Computed values

DFT-r2SCAN run on PbCdSe2 (Pmn21), (100) surface, 8.1 Å film finished: IP = 5.41 eV
DFT-PBEsol run on (010)-oriented baddeleyite-type NbNO surface (P2₁/c), d_slab = 7.5 Å finished: IP = 3.14 eV
DFT-PBE run on GaPSe4 (I-4), (100) surface, 12.0 Å film finished: IP = 5.84 eV
PBEsol+D3 run on (001)-oriented rock salt ZnO surface (Fm3̄m), d_slab = 4.3 Å finished: IP = 4.97 eV; vs observed: ZnO (P63mc): ionisation energy 7.7 eV (hole-blocking layer, quoted as HOMO level)
DFT-r2SCAN run on VFeSb (F-43m), (110) surface, 10.1 Å film (remark: doubtful) finished: IP = 4.30 eV
WC run on monoclinic S7 Te1 W4 (Cm), two-dimensional (2D) nanosheet, 2 ML (remark: doubtful) finished: IP = 5.69 eV
DFT-r2SCAN run on (001)-oriented α-cristobalite SiO₂ surface, d_slab = 10.3 Å finished: IP = 8.23 eV; vs observed: SiO2 (amorphous): ionisation energy 9.4 eV
PBE+D3 run on (100)-oriented orthorhombic Cu1 In1 Se2 surface (Pmn2₁), d_slab = 4.1 Å finished: IP = 4.68 eV; vs observed: Cu1 In1 Se2 (I-42d): ionisation energy 5.65 eV (single crystal, (011) face, photoelectron spectroscopy)
DFT-PBEsol run on In3NPAs (P3m1), (11-20) surface, 4.0 Å film finished: IP = 5.40 eV
DFT-PBE run on (010)-oriented monoclinic O5 Ta1 V1 surface (P2₁/m), d_slab = 7.5 Å finished: IP = 6.68 eV
LDA+U run on (112̄0)-oriented delafossite CuInO₂ surface (R3̄m), d_slab = 5.0 Å finished: IP = 5.23 eV
DFT-r2SCAN run on SiSn (Imm2), (010) surface, 7.4 Å film, hydrogen-capped finished: IP = 4.84 eV